As measured, unstrained ScCo3B2 (P6/mmm) has a volume of 10.23 Å³/atom (diffraction). We ran r2SCAN+rVV10 on ScCo3B2 in P6/mmm, hexagonal (uniaxial strain ε = +2% along [11-20]) and found that its volume per atom is 10.0 Å3/atom.

When PdTeIBr in P21/m, monoclinic is calculated with r2SCAN+D3(BJ), the volume per atom is 28.6 Å3/atom.

We ran BLYP on SrAs2O6 in P-31m, trigonal and found that its volume per atom is 13.4 Å3/atom.

When ScZr2MgN in P4/mmm, tetragonal ((001) in-plane biaxial strain of +0.8%) is calculated with hybrid DFT (HSE06), the volume per atom is 18.3 Å3/atom.

We ran rVV10 on Ni2GeO6 in C2/m and found that its volume per atom is 10.5 Å3/atom.

In experiments on La2O3 (Ia-3), the volume is 18.62 Å³/atom (diffraction). When La2O3 (lanthanum(III) oxide) in Pnma, orthorhombic is calculated with DFT (r2SCAN), the volume per atom is 15.8 Å3/atom.

When Cs2BaCl2Br2 in I4/mmm, tetragonal is calculated with DFT (r2SCAN), the volume per atom is 46.4 Å3/atom.

We ran r2SCAN+rVV10 on Sc2PbTiO6 in R3, rhombohedral and found that its volume per atom is 12.3 Å3/atom.

When WMoCSi in Pmm2, orthorhombic is calculated with DFT (r2SCAN), the volume per atom is 12.9 Å3/atom.

We ran MACE-MPA-0 (machine-learned potential) on Mo2Ru in Fd-3m, cubic and found that its volume per atom is 15.1 Å3/atom.

When WMoPt2 in Cmmm is calculated with DFT (r2SCAN), the volume per atom is 15.2 Å3/atom.

We ran vdW-DF-cx on Zr2Sn2PtS10 in P-3m1, trigonal (under 1.5 GPa pressure) and found that its volume per atom is 20.7 Å3/atom.

In the lab, unstrained RbCO3 (P21/c) shows a volume of 15.37 Å³/atom (diffraction). When RbCO3 in R-3c, rhombohedral ((11-20) in-plane biaxial strain of -1.2%) is calculated with r2SCAN+SOC, the volume per atom is 19.9 Å3/atom.

We ran DFT (LDA) on ZrNb2Mo in P4/mmm, tetragonal and found that its volume per atom is 17.4 Å3/atom.

We ran GFN1-xTB (tight binding) on Al5As4Sb in I-4m2 and found that its volume per atom is 22.4 Å3/atom.

In experiments on PbSe (Fm-3m) at ambient pressure, the volume is 28.71 Å³/atom (diffraction). We ran DFT (PBEsol) on B1 lead(II) selenide (under 2 GPa pressure) and found that its volume per atom is 27.4 Å3/atom.

We ran DFT (r2SCAN) on Cd3Hg2SeTe4 in R3m, rhombohedral ((10-10) in-plane biaxial strain of -1.6%) and found that its volume per atom is 33.5 Å3/atom.

When Hf3Sn in Pm-3m, cubic is calculated with SevenNet-l3i5 (machine-learned potential), the volume per atom is 21.8 Å3/atom.

We ran hybrid DFT (HSE06) on CuCdInS3 in Cm and found that its volume per atom is 22.8 Å3/atom.

We ran DFT (r2SCAN) on In4NPAs2 in R3m (-1% uniaxial strain along [1-100]) and found that its volume per atom is 24.3 Å3/atom.

When CsKAg2O4 in C2, monoclinic is calculated with HISS+SOC, the volume per atom is 23.2 Å3/atom.

When FeCoPt2Ni4 in C222, orthorhombic is calculated with hybrid DFT (HSE06), the volume per atom is 12.7 Å3/atom.

When half-Heusler TiPtGe in F-43m (+3% biaxial strain in the (110) plane) is calculated with optB86b-vdW, the volume per atom is 18.3 Å3/atom.

When MgPd2O3 in Immm is calculated with DFT (r2SCAN), the volume per atom is 10.7 Å3/atom.

When SnPbGe3Si3 in Pm, monoclinic ((001) in-plane biaxial strain of +1%) is calculated with DFT (r2SCAN), the volume per atom is 25.3 Å3/atom.

When Pb3ZnS2Se2 in R3m, rhombohedral is calculated with DFT (LDA), the volume per atom is 23.4 Å3/atom.

When TlNbO3 (thallium niobate) in R3m, rhombohedral is calculated with WC, the volume per atom is 13.5 Å3/atom.

When WTa2S5Te in P3m1, trigonal is calculated with DFT (LDA), the volume per atom is 18.6 Å3/atom.

When Hg4STe3 in P3m1 is calculated with hybrid DFT (HSE06), the volume per atom is 33.1 Å3/atom.

We ran PET-OMat-S+D3(BJ) (machine-learned potential) on SrBaSeTe in R3m, rhombohedral and found that its volume per atom is 36.1 Å3/atom.

We ran MACE-MPA-0 (machine-learned potential) on BaCuO2 (barium cuprate) in Cmcm, orthorhombic and found that its volume per atom is 17.0 Å3/atom.

We ran DFT (r2SCAN) on Mg3Zn2O5 in C2/m (+0.75% biaxial strain in the (010) plane) and found that its volume per atom is 9.6 Å3/atom.